DFT results

trigonal Te8V5 in P-3m1; HSE06; computed band gap: 0.0 eV
CsTlFe2Br8 in P-1; HSE06; computed band gap: 2.9 eV
orthorhombic Ba2In2Se5 in Pbca; r2SCAN+rVV10; DOS effective mass md* of the conduction band: 0.28 m0; electron effective density of states (Nc) at room temperature: 3.8e+18 cm^-3; CB1–CB2 separation: 0.32 eV; effective mass of holes: 0.99 m0; valence-band density-of-states effective mass: 1.2 m0; effective density of states for holes at room temperature: 3.2e+19 cm^-3
HgSO4·3H2O in Cc; r2SCAN+rVV10; average Hg Bader charge: 1.24 e; average H Bader charge: 0.65 e; average S Bader charge: 4.07 e; average O Bader charge: -1.31 e
orthorhombic Au2K4PSb in Amm2; r2SCAN+rVV10; DOS effective mass md* of the conduction band: 0.42 m0; electron effective density of states (Nc) at room temperature: 6.9e+18 cm^-3; CB1–CB2 separation: 0.53 eV; effective mass of holes: 2.0 m0; valence-band density-of-states effective mass: 2.2 m0; effective density of states for holes at room temperature: 8.1e+19 cm^-3
tetragonal Ge2MnTi2 in P4/mbm; r2SCAN; 11 component of the elastic stiffness tensor in Voigt notation: 222 GPa; 12 component of the elastic stiffness tensor in Voigt notation: 54.9 GPa; 13 component of the elastic stiffness tensor in Voigt notation: 87.7 GPa; 33 component of the elastic stiffness tensor in Voigt notation: 195 GPa; 44 component of the elastic stiffness tensor in Voigt notation: 108 GPa; 66 component of the elastic stiffness tensor in Voigt notation: 87.1 GPa
Mg2Ir5GaB2 in P4/mbm; r2SCAN; occupation n_2p per B atom: 2.6; occupied B 2p band centre relative to EF: -5.25 eV
orthorhombic CuLa2Pt in Pmc21; r2SCAN; bulk elastic modulus: 70 GPa
orthorhombic GeS in P212121; r2SCAN; effective hole mass along the crystallographic c axis: 0.73 m0; mh* (∥ b): 1.0 m0; hole effective mass along [100]: 1.5 m0 [experiment: GeS (orthorhombic layered, Pnma): hole mass 2.44 m_e (along c, 77 K, ARPES)]
trigonal Br6Mg2Mn in P-31m; r2SCAN+U+rVV10; G: 12.1 GPa; Young's modulus (Y): 30.7 GPa; Poisson's ratio: 0.26; calculated density: 4.04 g/cc; bulk modulus: 18.9 GPa; elastic anisotropy index Aᵁ: 2.8
trigonal ordered MoTe0.5S1.5 in P3m1; r2SCAN+rVV10; DOS effective mass md* of the conduction band: 1.9 m0; electron effective density of states (Nc) at room temperature: 6.7e+19 cm^-3; CB1–CB2 separation: 0.85 eV; effective mass of holes: 1.2 m0; valence-band density-of-states effective mass: 1.4 m0; effective density of states for holes at room temperature: 4.1e+19 cm^-3
orthorhombic Ir3Sc2Si5 in Ibam; r2SCAN; interband ε2 at 0.5 eV: 72; interband ε2 at 0.75 eV: 38; interband ε2 at 1 eV: 24; interband ε2 at 1.25 eV: 18; interband ε2 at 1.5 eV: 16; interband ε2 at 2 eV: 15